First-principles data

| Formula | Space group | System | Functional | Remark | Result | lab value |
|---|---|---|---|---|---|---|
| Zn8Cd2Te3S3Se4 | No. 6 | - | r²SCAN | doubtful: it includes the strain energy of another functional's geometry | energy relative to the composition-weighted average of CdZn4S3Se2 and CdZn4Te3Se2 in their Cm forms 9.525 meV/atom | - |
| cesium silver chloride (Cs3AgCl4) | No. 221 | - | PBEsol | - | CBM effective mass 0.42 m_0 | - |
| NbSeTe | No. 164 | atomically thin sheet, 2L | r²SCAN | - | density of states within about 0.2 eV of the Fermi energy 0.937 states/eV per atom | - |
| NiAl | Pmmn | (001) surface, 20.4 Å film | PW91 | - | E_vac − E_F 3.88 eV | NiAl (CsCl structure (B2), Pm-3m): work function 4.81 eV ((110) face, photoemission low-energy cutoff) |
| tin platinum selenide (SnPtSe4) | No. 10 | - | LDA | doubtful | density of states within about 0.2 eV of the Fermi energy 0.105 states/eV per atom | - |
| Ge2BiSb3Te8 | No. 8 | - | rev-vdW-DF2 | doubtful: the gap is so narrow that the bands may be inverted | orientationally averaged effective hole mass (harmonic average) 0.327 m_0 | - |
| intermetallic CrSn2 | - | film with its surfaces parallel to the (0001) planes, ca. 7 Å thick, outermost chromium exchanged for molybdenum | PBE | - | E_vac − E_F 4.25 eV | - |
| SiP | - | Se substituting for P (site 3 of 3) in a sheet, 1 in 18 | AM05 | doubtful: it includes the strain energy of another functional's geometry | substitution energy 0.81 eV | - |
| Zn2HgSeTe2 | No. 44 | (100) slab, 4.3 Å thick film | PBE | - | electron affinity 3.50 eV | - |
| manganese vanadium nitride (MnVN2) | No. 166 | (11-20) slab, 4.3 Å thick film | SevenNet-l3i5 (machine-learned potential) | - | E_surf 1.63 J m⁻² | - |
| intermetallic PtCoAl | No. 107 | (100) slab, 4.1 Å thick film | LDA | - | magnetic moment 0.56 μB per atom | - |
| niobium boride (NbB) | - | film with its surfaces parallel to the (001) planes, around 8 Å in thickness | r²SCAN | - | calculated band gap 0.00 eV | - |
| Nb | - | (001) slab, 11.6 Å thick film | PBE | - | density of states within about 0.2 eV of the Fermi energy 1.321 states/eV per atom | - |
| fcc Co | - | (111) slab, 4.0 Å thick film | revPBE | doubtful: it includes the strain energy of another functional's geometry | E_surf 2.24 J m⁻² | Co (Fm-3m): mean surface energy 2.282 J/m² (high temperature, near melting point) |
| ordered Mg0.5Zn0.5Te | No. 115 | - | SevenNet-l3i5 (machine-learned potential) | - | mean atomic volume 32.1 A^3/atom | - |
| Pt2CdZn | P4/mmm | (110) surface, 6.1 Å film | PET-OMat-S (machine-learned potential) | - | E_surf 1.21 J m⁻² | - |
| MoW2Ge2Si4 | No. 42 | (100) slab, 4.6 Å thick film | r²SCAN | - | E_surf 2.02 J m⁻² | - |
| ordered PbS0.8Se0.2 | No. 71 | (010) slab, 8.9 Å thick film | LDA | doubtful: it includes the strain energy of another functional's geometry | E_surf 0.37 J m⁻² | - |
| lanthanum niobium oxide (LaNbO4) | No. 88 | - | SevenNet-0 (machine-learned potential) | - | mean atomic volume 14.5 A^3/atom | LaNbO4 (C2/c): volume 13.95 Å³/atom (diffraction) |
| ordered Hg0.5Zn0.5Se | No. 156 | (11-20) slab, 8.3 Å thick film | RPBE | - | valence band maximum below the vacuum level 5.54 eV | - |
| theta-Al2O3 | No. 12 | (100) slab, 22.9 Å thick film | PBEsol | - | electron affinity 2.50 eV | Al2O3 (phase not stated): electron affinity 1.35 eV |
| ordered In0.75Ga0.25P | No. 115 | neutral interstitial Cu (Cu_i), +1.6% biaxial strain in the (001) plane of the ordered structure, 32-atom supercell, referenced to the pure elements | PBE | - | formation enthalpy 1.41 eV | - |
| ordered W0.8Mo0.2 | No. 12 | - | PBEsol | - | closest atom–atom distance 2.723 angstrom | - |
| ordered WSe1.5S0.5 | No. 8 | atomically thin sheet, 2L | r2SCAN+D3(BJ) | - | energy of cleavage 0.46 J m⁻² | - |